How well do first-principles methods describe Ni3B7O13I (F-43c)?

Static dielectric constant. In the lab it is 14 (boracite, along a, 260 K). Calculations give 23.5 with r²SCAN+U and HSE06.

Volume. Measurements give 9.08 Å³/atom (diffraction). Calculations give 9.12 Å³/atom with r²SCAN+U.